Simulation summary

Crystal & Symmetry & Case & experiment & Method & Remark & Calculated band gap E$_g$ [eV] \\
\hline
YAl2 & Fd-3m & +0.5% biaxial strain in the (001) plane & unstrained YAl2 (Fd-3m): band gap 0 eV (a metal, no gap) & PW91 & - & 0.00 \\
ZnScAlO4 & Imma & on the lattice of ZnGaAlO4 & - & PBEsol & - & 3.79 \\
Sc2AlN3 & P-3m1 & +2% uniaxial strain along [11-20], other dimensions held & - & rVV10 & - & 0.39 \\
CrBr$_3$ & - & nanosheet, both in-plane lattice constants changed by +1% & - & PBE & - & 1.51 \\
Cs$_2$PbGeI$_6$ & Fm$\bar{3}$m, #225 & - & - & WC & - & 0.75 \\
SnO & Pmn21 & - & SnO (P4/nmm): band gap 0.7 eV & PBEsol+D3(BJ) & doubtful: it relaxed to a cell whose proportions differ from the given one's by over 8% & 0.93 \\
t-ZrO$_2$ & - & - & band gap 5.8 eV (tetragonal) & GW (G₀W₀@PBE) & - & 5.55 \\
GaPSe$_3$ & R$\bar{3}$, #148 & - & - & LDA & - & 0.00 \\
W$_3$MoO$_{12}$ & I4mm, #107 & P = 12 GPa & - & HSE06@PBE & - & 2.04 \\
10H-SiC & P3m1 & -3.6% uniaxial strain along [0001] & unstrained SiC (phase not stated): band gap 3.26 eV & LAK & - & 2.52 \\
InSe & - & sheet, -0.75% biaxial strain in its plane & - & HSE06@PBE & - & 2.16 \\
Pb2MoWO8 & I-4 & - & - & HSE06@PBE & - & 4.02 \\